| compound | symmetry | case | measured | theory | atomic volume [Å^3/atom] |
|---|---|---|---|---|---|
| NiPd2RuSi4 | #6 | - | - | PBE | 14.0 |
| In5P3Sb2 | #160 | - | - | PBEsol | 28.9 |
| rutile SnO2 | P42/mnm | - | volume = 11.92 Å³/atom (diffraction) | r2SCAN | 12.1 |
| PtAl | #166 | - | - | PBE | 15.1 |
| In3ScB3 | #160 | +3% biaxial strain in the (0001) plane | - | PET-OMat-S (machine-learned potential) | 22.2 |
| In2RhMn | #225 | at 3 GPa | - | PBE | 17.0 |
| ferroelectric NaNO2 | - | - | volume = 13.92 Å³/atom (diffraction) | PBE | 14.0 |
| AlN | F-43m | - | AlN (P63mc): volume = 10.43 Å³/atom (diffraction) | PBE | 10.6 |
| orthorhombic SnSrO3 | #62 | at 2.5 GPa | SnSrO3 (Pnma) at ambient pressure: volume = 13.07 Å³/atom (diffraction) | PET-MAD-S 1.6 (machine-learned potential) | 13.1 |
| Ca2CuO2Cl2 | I4/mmm | +1% biaxial strain in the (001) plane | unstrained Ca2CuO2Cl2 (I4/mmm): volume = 15.99 Å³/atom (diffraction) | LDA | 15.0 |
| Sb4Bi3Br3 | #12 | at 4 GPa | - | PBE | 30.1 |
| W5Ti2 | #69 | +2% uniaxial strain along [100] | - | PET-OMAD-S (machine-learned potential) | 15.8 |
| TiWTaN3 | #8 | - | - | PBE | 10.3 |
| rutile IrO2 | - | -4.5% biaxial strain in the (001) plane | unstrained IrO2 (P42/mnm): volume = 10.68 Å³/atom (diffraction) | PET-OMAD-S (machine-learned potential) | 9.9 |
| In5P3As2 | I-4m2 | -1% uniaxial strain along [100] | - | GFN1-xTB (tight binding) | 27.0 |
| T′-CuNd2O4 | #139 | - | volume = 13.57 Å³/atom (293 K, diffraction) | PBE | 13.3 |